DFT results

Formula	Space group	Case	Theory	Remark	Result	expt.
trigonal Ba8Ti3Ta4O24	P-3m1	-	DFT-r2SCAN	-	net magnetization 0.0 μB/atom	-
monoclinic ZrTc4Ge2	C2/m	-	DFT-r2SCAN	-	atomic volume 16 Å³/atom	-
byströmite (magnesium antimonate)	-	(1 0 0) surface	r2SCAN+rVV10	-	surface energy σ 1.7 J m⁻²	-
trigonal Mg7In2	P-31m	interstitial H atom (H_i)	DFT-r2SCAN	-	ΔM_tot of the cell on adding one H atom 0.00 μB	-
trigonal YGeTe	P-3m1	-	vdW-DF3-opt2	-	crystal density 5.67 g/cm³; energy relative to competing phases 172 meV atom⁻¹; density of states at the Fermi level 0.21 per eV per atom	-
rhombohedral NaGa6Al2TaN10	R3m	-	DFT-r2SCAN	-	atomic volume 11 Å³/atom	-
KPtGa6	P4/nmm	(001) surface, another cut	DFT-r2SCAN	-	surface energy σ 0.8 J m⁻²	-
(1 1 0) orthorhombic zirconium oxide surface	Pca2_1	-	DFT-r2SCAN	-	surface energy σ 1.6 J m⁻²	ZrO2 (monoclinic, P21/c): mean surface energy 2.9 J/m² (surface enthalpy, hydrated surface, averaged over facets, calorimetry on nanoparticles)
monoclinic BiBeB3O7	Pc	-	DFT-HSE06	-	atomic volume 9 Å³/atom	-
W5Ni2Rh3Ir6	Pm	-	DFT-r2SCAN	-	shear modulus μ 157 GPa; Young's modulus 407 GPa	-
hexagonal Ta3NbN4	P-6m2	-	DFT-r2SCAN	-	crystal density 13.30 g/cm³; energy relative to competing phases 20 meV atom⁻¹; E_coh 7.52 eV per atom; density of states at the Fermi level 0.03 per eV per atom	-
tetragonal LiCuZnSiS4	I-4	-	DFT-HSE06	-	calculated smallest direct band-gap energy Eg,dir 3.75 eV; crystal density 3.21 g/cm³; energy relative to competing phases -3 meV atom⁻¹	-
(0 0 1) orthorhombic YZrNi2 surface	Amm2	no spin	DFT-r2SCAN	-	surface energy σ 1.2 J m⁻²	-
orthorhombic BaV2WO6	Amm2	-	DFT-r2SCAN	with spin-orbit coupling	energy relative to competing phases 32 meV atom⁻¹	-
monoclinic Zn7Al22O40	C2	-	DFT-r2SCAN	-	net magnetization 0.0 μB/atom	-
orthorhombic calcium tetrafluoroborate	Pnma	-	a hybrid's calculation of manganese's light (HSE06 ΔSCF on r2SCAN+U's structure, scaled to measurement)	-	luminescence energy of divalent manganese 2.55 eV	-
ilmenite-type CuVO3	R-3	-	r2SCAN+U	-	bulk elastic modulus 167 GPa	-
monoclinic YCuP2S6	P2_1	-	DFT-HSE06	-	calculated bandgap 3.3 eV	-
monoclinic Hf5Zr6N15	C2/m	-	DFT-r2SCAN	-	shear modulus μ 108 GPa; Young's modulus 272 GPa	-
Sr8GaV3O16	C2/m	(001) surface, on: anion	r2SCAN+U	-	energy of adsorption Ead of H bound to an anion -0.96 eV	-
hexagonal Ca2SeS	P6_3/mmc	-	r2SCAN+rVV10	-	net magnetization 0.0 μB/atom	-
hexagonal Ti10Ge3Si3	P-62m	-	DFT-r2SCAN	-	atomic volume 16 Å³/atom	-
tetragonal Ba3Y2H12	P4/mbm	-	DFT-r2SCAN	-	bulk elastic modulus 33 GPa	-
tetragonal Cr3Ir2Au2	I4/mmm	-	DFT-r2SCAN	-	calculated bandgap 0.0 eV	-
(0 1 0) orthorhombic MoAlSi surface	Fdd2	-	the study of adsorption in HSE06 (starting from r2SCAN's structures)	-	HSE06-calculated hydrogen adsorption energy ΔE_H -0.54 eV; HSE06-calculated nitrogen adsorption energy ΔE_N -1.12 eV; E_ads(H) − E_ads(N) (HSE06) 0.58 eV	-
triclinic AlV(P2O7)2	P-1	-	r2SCAN+rVV10	-	formation energy per atom -2.5 eV per atom	-
monoclinic LiMg4AlV4O10	P2_1/m	neutral vanadium monovacancy (v_V), V-rich	r2SCAN+U	-	formation energy 0.9 eV	-
NaC7Bi3	P6/m	-	r2SCAN+rVV10	-	formation energy per atom 0.0 eV per atom	-
orthorhombic Ca3Hf2O7	Cmc2_1	-	DFT-HSE06	-	calculated bandgap 6.2 eV	-
triclinic Ag6Mn5FeF36	P-1	-	r2SCAN+U	the magnetic order is undecided	net magnetization 0.3 μB/atom	-
monoclinic SbAsO3	Cc	-	DFT-HSE06	-	calculated bandgap 4.6 eV	-
orthorhombic Sr2CaAs4	Fdd2	-	r2SCAN+rVV10	-	atomic volume 27 Å³/atom	-